Simulation summary

Sc$_{2}$AuO$_{2}$ in I4/mmm, tetragonal by MACE-MPA-0 (machine-learned potential) (remark: doubtful: it relaxed to a cell whose proportions differ from the given one's by over 8%; without LO-TO splitting) -> highest optical phonon frequency at Γ 497 cm^-1
Y$_{2}$SeS in R3m, rhombohedral by HSE -> mean atomic volume 22.5 Å³/atom
MgZn5S3Se3 in P3m1 by PBEsol+U -> theoretical electronic band gap 1.73 eV
CdPbTe2 in R3m by r²SCAN+rVV10 -> m$_{e}$* 0.45 mₑ
CsRb3N6I2 in P4 by rMS-RPBEl -> mean atomic volume 32.4 Å³/atom
CdHg$_{3}$Se$_{3}$Te in Cm, monoclinic by PET-OMAD-S (machine-learned potential) -> Hill shear modulus 12.70 GPa, polycrystalline Young's modulus (Hill) 34.91 GPa, highest Γ-point phonon frequency of the simulation cell 176.5 cm^-1, Poisson's ratio (Voigt–Reuss–Hill average) 0.375, longitudinal wave speed c$_{L}$ in a polycrystal 2.917 km/s, v$_{t}$ (polycrystal) 1.306 km/s
Hf$_{3}$ZrCN$_{3}$ in Pm$\bar{3}$m, cubic by HSE (remark: without LO-TO splitting) -> highest optical phonon frequency at Γ 583 cm^-1
Zr$_{3}$Ti$_{3}$Ge$_{2}$As in P$\bar{6}$2m, hexagonal, +2% biaxial strain parallel to (0001) by r²SCAN -> mean atomic volume 18.3 Å³/atom
CdY$_{2}$ScN in P4/mmm, tetragonal by vdW-DF2 -> DOS within ~0.2 eV of E$_{F}$ 0.753 states/eV per atom
rutile germanium oxide in P4$_{2}$/mnm, tetragonal, +1.8% [001]/[100] shear strain by DFT-LDA (remark: doubtful: the cell may not be fully relaxed) -> mean clamped-ion dielectric constant 4.319; vs measured: unstrained GeO2 (P42/mnm): electronic permittivity = 4.4 (along c)
Cs$_{2}$TlCl$_{3}$ in Immm, orthorhombic by HSE -> mean atomic volume 40.4 Å³/atom
ScZrSi2As2 in P4mm by SG4 (remark: without LO-TO splitting) -> highest optical phonon frequency at Γ 326 cm^-1
AgSnGaF$_{6}$ in P3, trigonal, -3% biaxial strain parallel to (0001) by HSE -> theoretical lowest direct band-gap energy E$_{dir}$ 5.260 eV
Mn$_{2}$CdSi in P4/mmm, tetragonal by GGA-PBEsol (remark: without LO-TO splitting) -> highest optical phonon frequency at Γ 378 cm^-1
CaPtAs in P$\bar{6}$m2, hexagonal by WC (remark: doubtful) -> average Fermi velocity 6.054 10⁵ m/s
strontium stannate in Cmcm, orthorhombic by r²SCAN -> mean atomic volume 13.3 Å³/atom; vs measured: SrSnO3 (Pnma): volume = 13.13 Å³/atom (diffraction)
In$_{2}$Al$_{3}$P$_{4}$As in R3m, rhombohedral by PET-OMat-S (machine-learned potential) -> bulk modulus B$_{0}$ 68 GPa
LaRh3Al2 in P6/mmm by DFT-LDA -> DOS within ~0.2 eV of E$_{F}$ 0.525 states/eV per atom
Sc$_{4}$Sb$_{3}$Se in Cmmm, orthorhombic by HSE -> lowest optical-branch frequency at the BZ center (negative for an imaginary mode) 72.02 cm^-1
Ti$_{3}$GaC in Pm$\bar{3}$m, cubic by GGA-PBEsol -> mean atomic volume 14.0 Å³/atom
Ru$_{2}$Al$_{3}$ in I4/mmm, tetragonal, -1.5% biaxial strain parallel to (110) by GGA-PBEsol -> mean atomic volume 13.2 Å³/atom
NaLiMg$_{2}$B$_{2}$N$_{4}$ in C222, orthorhombic by r²SCAN -> theoretical electronic band gap 2.54 eV
W$_{3}$Te in Pm$\bar{3}$n, cubic by SevenNet-l3i5 (machine-learned potential) -> mean atomic volume 17.3 Å³/atom
Cu$_{2}$ZnI$_{2}$Cl$_{2}$ in Cmm2, orthorhombic by GGA-PBEsol -> formation energy -0.60 eV/atom
Pt2Se3Te in P3m1, +1% uniaxial strain along [1-100] by r²SCAN+D3(BJ) (remark: without LO-TO splitting) -> highest optical phonon frequency at Γ 221 cm^-1
Ag$_{2}$CuSbTe$_{4}$ in I$\bar{4}$2m, tetragonal by PET-OMAD-S (machine-learned potential) -> lowest optical-branch frequency at the BZ center (negative for an imaginary mode) 21.51 cm^-1
silver tetrathiophosphate in I$\bar{4}$2m, tetragonal by HSE (remark: doubtful: it includes the strain energy of another functional's geometry) -> formation energy -0.27 eV/atom
cesium orthovanadate in Imm2, orthorhombic by r²SCAN -> density ρ 4.459 g/cm^3, average nearest-neighbor distance 2.141 Å, cell length a 6.350 Å, unit-cell edge length b 8.859 Å, lattice parameter c 6.799 Å, mean first-shell distance ⟨R⟩ for the Cs site 2.972 Å
Be2CdZnO4 in P3m1 by MACE-MPA-0 (machine-learned potential) -> mean atomic volume 10.5 Å³/atom
In$_{5}$N$_{2}$PSbAs in Cm, monoclinic by r²SCAN -> lowest optical-branch frequency at the BZ center (negative for an imaginary mode) 41.11 cm^-1
KGaGeS$_{4}$ in I$\bar{4}$, tetragonal by GGA-PBEsol -> lowest optical-branch frequency at the BZ center (negative for an imaginary mode) 70.30 cm^-1, mean clamped-ion dielectric constant 4.982, n$_{avg}$ (long-wavelength limit, mean over directions) 2.232, optical birefringence (extraordinary minus ordinary) -0.061
CdHgZn$_{2}$Te$_{4}$ in P$\bar{4}$2m, tetragonal by r²SCANh -> theoretical electronic band gap 1.31 eV